{"compound": "ClNaO4", "space_group": "#121", "expt.": "ClNaO4 (Cmcm): volume = 13.58 Å³/atom (diffraction)", "method": "MS2", "cell volume per atom [Å³/atom]": 13.0}
{"compound": "NbPd2", "space_group": "#139", "method": "HSE06", "calculated bandgap [eV]": 0.00}
{"compound": "BaRh2Sb", "space_group": "R-3m", "method": "r2SCAN", "remark": "without LO-TO splitting", "highest-frequency Γ mode without LO–TO splitting [cm-1]": 208}
{"compound": "BrInO4Sb2", "space_group": "#123", "method": "LDA", "ΔEf [eV atom⁻¹]": -1.63}